Calculated properties

Formula & Symmetry & Method & Result & experiment \\
\hline
trigonal Cu2Mg2CdTe4 & P-3m1, no. 164 & HSE06 & calculated smallest direct gap 1.58 eV & - \\
orthorhombic Cs3InSb2 & Ibam, no. 72 & HSE06 & calculated smallest direct gap 1.27 eV; calculated band gap including spin-orbit coupling 1.17 eV & - \\
Rb3Ba2W2O8(AsO4) & P-1 & r2SCAN0 & calculated smallest direct gap 6.33 eV; calculated density 4.70 g/cm^3; E_compound − E_competing phases 35 meV atom⁻¹ & - \\
cubic Hf(CN2)2 & Pn-3m, no. 224 & HSE06 & calculated smallest direct gap 4.10 eV & - \\
monoclinic Sr3LaBi3 & Cc, no. 9 & HSE06 & calculated smallest direct gap 1.09 eV & - \\
tetragonal Sc2MgIr2Sb2 & P-4m2, no. 115 & r²SCAN & calculated smallest direct gap 0.56 eV & - \\
AlWO4 & Immm & HSE06 & calculated smallest direct gap 2.40 eV; calculated band gap including spin-orbit coupling 2.26 eV & - \\
LiFe2GaRh2O8 & P43212 & r2SCAN+U & calculated smallest direct gap 1.32 eV; calculated band gap including spin-orbit coupling 1.32 eV & - \\
hexagonal perovskite Ba5Nb4O15 & - & HSE06 & calculated smallest direct gap 4.26 eV; calculated band gap including spin-orbit coupling 4.23 eV; calculated density 6.28 g/cm^3; E_compound − E_competing phases -21 meV atom⁻¹ & smallest direct gap 3.9 eV (powder, diffuse reflectance), band gap 3.59 eV (powder, UV-vis diffuse reflectance) \\
orthorhombic Rb2CuTaTe4 & Fddd, no. 70 & HSE06 & calculated smallest direct gap 2.13 eV & - \\
CuZn2ScO4 & P-3m1 & HSE06 & calculated smallest direct gap 3.49 eV & - \\
Na3V5O12 & Ia-3d & r2SCAN+U & calculated smallest direct gap 1.05 eV & - \\
tetragonal Ba3SiO5 & I4/mcm, no. 140 & HSE06 & calculated smallest direct gap 5.05 eV & - \\
cubic Mg6SiO8 & Fm-3m, no. 225 & HSE06 & calculated smallest direct gap 6.87 eV; calculated density 3.50 g/cm^3; E_compound − E_competing phases 39 meV atom⁻¹ & - \\
PF3 & I-43d & HSE06+D3 & calculated smallest direct gap 7.06 eV; calculated density 1.91 g/cm^3; E_compound − E_competing phases 31 meV atom⁻¹ & - \\
orthorhombic Zn2BeO3 & Cmc21, no. 36 & HSE06 & calculated smallest direct gap 3.95 eV & - \\